r2SCAN gives Ir3Fe (Pm-3m) a bulk modulus of 307 GPa. r2SCAN gives Ti2V2C3 (R-3m) a bulk modulus of 241 GPa. r2SCAN predicts that PdLi2 (P6/mmm) has an enthalpy of formation of -0.3 eV atom⁻¹. r2SCAN gives CrIn2S4 (Imma) an enthalpy of formation of -0.8 eV atom⁻¹. r2SCAN predicts that naquite (FeSi) has a volume of 11 Å^3/atom. r²SCAN+rVV10 predicts that NaIrS2O8 (C2/m) has a bulk modulus of 54 GPa. r2SCAN gives Ca2Pd4Ge3 (Cmce) a volume of 18 Å^3/atom. r2SCAN predicts that CaAu6Bi2 (P3m1) has a theoretical density of 14.14 g cm⁻³, a crystal binding energy relative to isolated atoms of 3.29 eV atom⁻¹ and a DOS(EF) of 0.29 per eV per atom. DD-RSH-CAM predicts that orthorhombic MgSiN2 (Pna21) has a theoretical electronic band gap of 6.5 eV. In experiments on it, the band gap is 5.6 eV (wurtzite-type superstructure, orthorhombic, powder, X-ray absorption and emission spectroscopy). r2SCAN predicts that CoEuGe3 (I4mm) has a volume of 18 Å^3/atom. r2SCAN gives NiMnAs (Pnma) an enthalpy of formation of -0.4 eV atom⁻¹. r²SCAN+DMFT at 600 K, paramagnetic predicts that tetragonal tungsten bronze Nb5Ba3O15 has a DMFT mass enhancement of 1.09, a γ per formula unit (DMFT) of 7.6 mJ/(mol K²), an instantaneous local moment from dynamical mean-field theory of 1.356 Bohr magnetons, a DMFT persistent local moment of 0.07 Bohr magnetons and a charge gap of the paramagnetic DMFT solution of 0.0 eV. r2SCAN predicts that a (111)-oriented half-Heusler SnPtZr surface has a surface energy per unit area of 1.7 J/m². r2SCAN gives a (0001)-oriented Ca2NI surface (P63/mmc) an ionization energy of 5.7 eV. HSE06 predicts that monazite-type CaSeO4 has a theoretical electronic band gap of 5.8 eV. G0W0 from HSE06 with spin-orbit coupling gives Ba2Bi2O5 (P21/c) an E_inv (G0W0, negative for inverted bands) of 3.51 eV and a class margin from G₀W₀ quasiparticle energies of 3.51 eV. HSE06 predicts that CoCu2O4 (Fd-3m) has a theoretical electronic band gap of 1.0 eV. r2SCAN gives K3HSe2O8 (C2/c) a net spin moment of 0.0 μB/atom. HSE06 gives CoNiLa2O6 (P21/c) a theoretical electronic band gap of 1.7 eV. derived from DFT (r²SCAN) gives TiLi5As3 (C2/c) an energy gap Eg of the r²SCAN calculation used as input to G₀W₀ of 0.79 eV. r2SCAN gives a (10-1)-oriented CuNaO2 surface (C2/m) an ionization energy of 5.6 eV. r2SCAN gives the (110) surface of Sc2WO6 (P42/mnm) a surface energy per unit area of 0.9 J/m². r2SCAN predicts that PtCa4O6 (R-3c) has a net spin moment of 0.0 μB/atom. r2SCAN predicts that MnCu4Se4 (R-3m) has a theoretical density of 5.95 g cm⁻³, an E_compound − E_competing phases of 78 meV/atom, a crystal binding energy relative to isolated atoms of 3.50 eV atom⁻¹ and a DOS(EF) of 0.45 per eV per atom.